Computed values

PBEsol predicts that Mg2S4TeZn3 (space group R3m) (remark: doubtful: the gap is so narrow that the bands may be crossed or inverted) has a computed smallest direct gap of 0.095 eV.

PBEsol gives Pb4Sn3Te7 (space group R3m) ((0001) in-plane biaxial strain of -2.4%) a computed bandgap energy of 0.00 eV.

PBEsol gives Bi3Cd4Cs (space group P4/mmm) (cell parameters taken from RbCd4Bi3) a DOS within ~0.2 eV of E_F of 0.214 states/eV per atom.

QSGW gives hexagonal LiO ((10-10) in-plane biaxial strain of -1.5%) a computed bandgap energy of 7.55 eV. In the lab, unstrained LiO (P63/mmc) shows an optical gap of 3.0 eV (powder, 295 K, UV/Vis diffuse reflectance).

SCAN+rVV10 predicts that Se8SnTl4 (space group R3m) (ε_[0001] = -1.5%, uniaxial) has a mean atomic volume of 28.5 Å³/atom.

RPA@r²SCAN predicts that As2CoW (space group P63/mmc) has an E_f of -0.10 eV atom⁻¹.

evGW@r²SCAN predicts that Ga4In2S5Se (space group Cm) ([010], [100] shear strain component = +3.6%) has a computed smallest direct gap of 2.489 eV.

BEEF-vdW gives Ge4Rh (space group P3121) (remark: doubtful: the average over energy may be far from the value at the Fermi level itself, and can even change the other way) a DOS within ~0.4 eV of E_F of 0.298 states/eV per atom.

rVV10 predicts that urea (CH4N2O) (space group P-421m) (at 2 GPa) has a m_e* of 0.73 m_e.

r2SCAN gives Co2MnNi4Pt (space group Fmm2) an E_f of -0.13 eV atom⁻¹.

HSE06 gives Al2GaN5Sc2 (space group R-3m) a mean atomic volume of 9.7 Å³/atom.

HISS gives a sheet of GdI3 a maximum spin magnetic moment on a single atom of 7.035 μ_B.

HSE06 gives Au2CaPb2Sr (space group P-3m1) a DOS within ~0.2 eV of E_F of 0.239 states/eV per atom.

PET-OMat-S (machine-learned potential) predicts that KVS2 (space group R3m) (remark: without LO-TO splitting) has a highest phonon wavenumber at q = 0 (without LO–TO splitting) of 293 cm-1.

SevenNet-l3i5 (machine-learned potential) gives AuNi2Ta2 (space group P4/mbm) a lowest optical phonon frequency at Γ (imaginary shown as negative) of 48.92 cm-1.

rVV10 gives C5H10N2O5 (space group C2/c) (at a pressure of 1 GPa) a mean atomic volume of 8.2 Å³/atom. Experimentally, C5H10N2O5 (C2/c) at ambient pressure has a volume of 8.90 Å³/atom (150 K, diffraction).

r2SCAN gives BiLi3O4 (space group I-43m) a ν_H of 0.268, a v_L (polycrystal) of 5.114 km s⁻¹, a polycrystalline transverse sound velocity of 2.881 km s⁻¹ and a Debye characteristic temperature from elastic data of 439.8 K.

PBEsol gives C3TiZr3 (space group R3m) (cell parameters taken from TiNb3C3) a DOS within ~0.2 eV of E_F of 0.289 states/eV per atom.

TASK predicts that CrN (space group I4/mmm) (ε_[100] = -2%, uniaxial) has a magnetization M of 0.00 μB per atom.

HSE06 predicts that LiMgLa2Ru2Si4 (space group C222) has a computed bandgap energy of 0.00 eV.

TM gives AlAs4In5Sb2 (space group Pmm2) ([010], [100] shear strain component = +3.6%) (remark: doubtful: the gap is so narrow that the bands may be crossed or inverted) a computed bandgap energy of 0.04 eV.

LDA predicts that AgLi2PSe4 (space group I-42m) has a mean atomic volume of 22.1 Å³/atom.

r2SCAN gives triclinic CuO4W (space group P-1) (at a pressure of 1.5 GPa) a first-shell O bond distance (max.) of 2.049 Å and a ΔV/V_0 of -1.583 %.

PBEsol gives GaKS4Si (space group I-4) (I-4 ordered phase, 33% dissimilar pairs) a mean atomic volume of 25.5 Å³/atom.